Simulation summary

Compound; Symmetry; Case; measured; Functional; Remark; Highest phonon wavenumber at q = 0 (without LO–TO splitting) [cm^-1]
AgCu; R-3m; -; -; PBEsol; without LO-TO splitting; 217
GeS₂; P3₁21; -0.75% biaxial strain in the (0001) plane; -; PBEsol; without LO-TO splitting; 396
TaZr2W2Mo; Amm2; -; -; PBEsol; without LO-TO splitting; 242
NbS₂; R-3m; -1% biaxial strain in the (0001) plane; unstrained NbS2 (3-layer polytype, R3m): highest zone-centre phonon = 450 cm⁻¹ (Raman spectroscopy); rVV10; without LO-TO splitting; 384
SiGe; P3m1; at 3 GPa; Si0.5Ge0.5 (diamond-type random alloy, Fd-3m): highest zone-centre phonon = 490 cm⁻¹ (film, 300 K, Raman scattering); GFN1-xTB (tight binding); without LO-TO splitting; 356
In2PbBr6; R3; -; -; LDA; without LO-TO splitting; 229
Cs₃NaSe; Pm-3m; -; -; SOGGA; without LO-TO splitting; 95
Sb₂S₂Se; R-3m; -; -; rVV10; without LO-TO splitting; 258